DFT results

At the LDA level, a (11-20)-oriented surface of CrTiC (R3m) (10.3 Å film) shows a work function Φ of 3.31 eV.
According to LDA, Pt_{Te} in hexagonal GaTe (P6_3/mmc) (1 in 16) has a calculated energy gap between occupied and unoccupied states of 0.145 eV.
According to HSE06, Li5NBr2 (Immm) has a calculated E_gap of 3.27 eV.
According to PBEsol, AgAu (P-3m1) has a N(E) within ~0.2 eV of E_F of 0.288 states/eV per atom and an average v_F of 12.54 10⁵ m/s.
At the optB88-vdW level, Ca_{Ga} in β-GaCo (6.25% Ca) shows a N(E) within ~0.4 eV of E_F of 0.569 states/eV per atom.
According to TM, Lu_{Sc} in Cu4RhSc (F-43m) (1 in 4) has an energy of substitution of -0.03 eV.
At the LDA level, Ti2Ag (I4/mmm) shows a N(E) within ~0.4 eV of E_F of 0.836 states/eV per atom.
According to PBEsol, a (010)-oriented surface of Co3Mn2Ta (Cmmm) (12.3 Å film) has a magnetization M of 1.48 μB per atom.
At the PBEsol level, Ga23LiGe3 (C2) shows an a of 8.232 Å, a b-axis length of 15.62 Å and a c-axis lattice parameter of 8.330 Å.
At the HSE06 level, neutral V_{Fe} in a sheet of Pd2FeO6 (36-atom cell) (remark: doubtful) shows an electron affinity of 7.31 eV.
According to r2SCAN+SOC, a neutral Sn vacancy in Sr5Ga2Sn (Fmmm) (32-atom cell) has a N(E) within ~0.4 eV of E_F of 0.819 states/eV per atom.
According to r2SCAN, a sheet of Bi2Sb2S3Te3 has an electron affinity of 4.89 eV.
At the HSE06 level, Os4Sb4TeS3 (P1) shows a calculated E_gap of 1.71 eV.
According to r2SCAN+rVV10, neutral O_{i} in Ti2FeO5 (Cmcm) (48-atom cell) has a net spin magnetization integrated over the cell of 26 Bohr magnetons and a largest local spin magnetic moment μ_spin of 3.793 Bohr magnetons.
At the HSE06 level, neutral Sc_{Ga} in SnGaRu2Sc4 (R-3m) (32-atom cell) shows a N(E) within ~0.4 eV of E_F of 0.420 states/eV per atom.
According to evGW@r2SCAN, GaPSe4 (P-42c) has a calculated width of the largest electronic gap close to E_F of 2.835 eV and a calculated energy gap between occupied and unoccupied states of 2.835 eV.
According to SCAN, Hf2ZrTiSi8 (C222) has an E_f of -0.48 eV per atom.
At the HSE06 level, Sr2BaS3 (C2/c) shows a Hill-averaged shear modulus G_H of 30.65 GPa, an isotropic Young's modulus in the Voigt–Reuss–Hill (VRH) scheme of 75.93 GPa, a Voigt-Reuss-Hill Poisson ratio ν_VRH of 0.239, a polycrystalline P-wave velocity of 4.809 km s⁻¹, a shear sound speed (polycrystalline) of 2.818 km s⁻¹ and a Debye temperature derived from elastic moduli of 301.7 K.
According to r2SCAN, Ga4Li4S4Te3Se (P1) has an atomic volume of 23.9 Å3/atom.
According to PBEsol, Si substituting for Rh in Rh (Fm-3m) (1 in 27) has a N(E) within ~0.4 eV of E_F of 1.298 states/eV per atom.
According to r2SCAN+D3(BJ)-ATM, neutral V_{S} (2-fold site) in AlGaS2Se (Cm) (30-atom cell, from the pure elements) has a defect formation enthalpy ΔH_f of 2.31 eV.
In the lab, YBiO3 (defective fluorite-type cubic, Fm-3m) shows a smallest direct gap of 3.6 eV (film, spectroscopic ellipsometry and optical transmission). At the DD-r2SCANH level, Zn substituting for Bi in YBiO3 (C2/c) (1 in 8) shows a calculated width of the largest electronic gap close to E_F of 2.648 eV, a calculated energy gap between occupied and unoccupied states of 2.400 eV, a net spin magnetization integrated over the cell of 1 Bohr magnetons and a largest local spin magnetic moment μ_spin of 0.325 Bohr magnetons.
In the lab, undoped ZrSiO4 (I41/amd) shows a band gap of 7.1 eV (estimate from synchrotron-excited luminescence spectra). According to PBEsol, C substituting for Si in reidite (ZrSiO4) (I41/a) (1 in 4) has a calculated width of the largest electronic gap close to E_F of 3.740 eV and a calculated energy gap between occupied and unoccupied states of 3.740 eV.
Experimentally, InLaO3 (Pnma) has a volume of 13.97 Å³/atom (295 K, diffraction). According to LDA, orthorhombic InLaO3 has an atomic volume of 13.7 Å3/atom.
At the PBEsol level, ZnNa2PH (P2_1/m) (remark: doubtful) shows a hole effective mass (harmonic mean over directions) of 0.440 m0.
At the r2SCAN0 level, In substituting for Ca (8-fold site) in Ca4IrO6 (R-3c) (1 in 16) shows a calculated width of the largest electronic gap close to E_F of 1.636 eV, a calculated energy gap between occupied and unoccupied states of 0.846 eV, a net spin magnetization integrated over the cell of 3 Bohr magnetons and a largest local spin magnetic moment μ_spin of 0.595 Bohr magnetons.
According to r2SCAN, CoPd4Ni3 (P3m1) has an E_f of 0.08 eV per atom.
At the HSE06 level, Mo4Nb5 (P-3m1) (remark: doubtful: it includes the strain energy of another functional's geometry) shows an E_f of -0.14 eV per atom.
According to r2SCAN, Au substituting for Ti in Ti6Ir7Al16 (Fm-3m) (1 in 6) has an a of 12.10 Å, a mean distance between the dopant and its 16 nearest neighbours of 3.191 Å and a change in cell volume per atom of 0.420 %.
At the PBEsol level, Sc_{Zr} in Cu2Au3Zr3 (P-62m) (1 in 9) shows a N(E) within ~0.4 eV of E_F of 0.866 states/eV per atom.
At the r2SCAN level, La_{Zr} (6-fold site) in AlZr3C2 MAX phase (P6_3/mmc) (1 in 24) shows an energy of substitution of 4.02 eV.
At the r2SCAN level, Pb2BaBr3I3 (P-6) shows an atomic volume of 34.3 Å3/atom.